{"compound": "Li2TlAsI6", "space_group": "R-3", "system": "+2% uniaxial strain along [0001]", "method": "WC", "volume per atom [Å3/atom]": 36.6}
{"compound": "trigonal zinc selenide (ZnSe)", "space_group": "P3m1, #156", "system": "+3% biaxial strain in the (0001) plane", "method": "Stillinger-Weber (force field)", "strain energy [meV atom⁻¹]": 15.33, "mean in-plane normal stress in the tension-positive convention [GPa]": 3.685}
{"compound": "monoclinic SrCa3Pt4Ga2", "space_group": "C2, #5", "method": "BEEF-vdW", "average DOS within approximately ±0.4 eV of the Fermi level [states/eV per atom]": 0.450, "ΔH_mix relative to Ca2Pt2Ga (Immm) and Sr2Pt2Ga (Immm) [meV atom⁻¹]": 7.705}
{"compound": "rhombohedral InGa3Te2Se2", "space_group": "R3m, #160", "system": "+0.5% biaxial strain in the (0001) plane", "method": "DD-r2SCANH+SOC", "calculated bandgap [eV]": 0.94}
{"compound": "trigonal MoPt2Se4Te2", "space_group": "P-3m1, #164", "method": "r2SCAN+rVV10", "magnetic moment [μB/atom]": 0.27}
{"compound": "rhombohedral BaSrSbCl", "space_group": "R3m, #160", "method": "PBEsol+D3(BJ)", "formation energy per atom [eV atom⁻¹]": -1.65}
{"compound": "cubic ZrRuRhGa", "space_group": "F-43m, #216", "system": "+1.12% shear strain between [110] and [001]", "method": "r2SCAN", "⟨dNN⟩ [Å]": 2.697, "minimum first-shell distance around Zr [Å]": 2.700, "first-shell Zr bond distance (max.) [Å]": 2.725}
{"compound": "monoclinic Sr2Bi2O2Te3", "space_group": "C2/m, #12", "method": "r2SCAN", "a-axis length [Å]": 14.43, "b [Å]": 4.298, "lattice constant c [Å]": 9.746, "ρ [g/cm3]": 6.496, "⟨dNN⟩ [Å]": 2.530, "conventional unit-cell parameter β [°]": 121.5}
{"compound": "Zn2Cd2SeS3", "space_group": "P1", "method": "HSE06", "a-axis length [Å]": 3.881, "b [Å]": 6.384, "lattice constant c [Å]": 7.376, "ρ [g/cm3]": 4.867, "⟨dNN⟩ [Å]": 2.419}
{"compound": "tetragonal TaVCu6Zn4", "space_group": "I4/mmm, #139", "system": "at 5 GPa", "method": "HSE06", "calculated bandgap [eV]": 0.00}
{"compound": "orthorhombic NiMgGa", "space_group": "Amm2, #38", "method": "HSE12s", "calculated bandgap [eV]": 0.00}
{"compound": "Rb3Al2GaBi3H3", "space_group": "R3", "system": "+2% uniaxial strain along [1-100]", "method": "PBEsol", "min. optical phonon freq. at Γ (imag. as negative) [cm^-1]": 45.79}
{"compound": "tetragonal Mg3PtCu2", "space_group": "P4/mmm, #123", "method": "PBEsol", "remark": "without LO-TO splitting", "top zone-centre optical mode [cm^-1]": 299}
{"compound": "Hf3TaBi2P2", "space_group": "P3m1", "method": "PET-OMAD-S (machine-learned potential)", "remark": "without LO-TO splitting", "top zone-centre optical mode [cm^-1]": 410}
{"compound": "monoclinic Ba2LaBiO6", "space_group": "C2/m, #12", "system": "-4.5% uniaxial strain along [010], other dimensions held", "method": "PBEsol", "calculated minimum vertical band gap [eV]": 2.383, "observed": "unstrained Ba2LaBiO6 (C2/m): band gap = 1.6 eV (optical absorption)"}
{"compound": "hexagonal ScHfO2", "space_group": "P63/mmc, #194", "system": "on the lattice of ScHfN2", "method": "HISS", "average DOS within approximately ±0.2 eV of the Fermi level [states/eV per atom]": 0.339}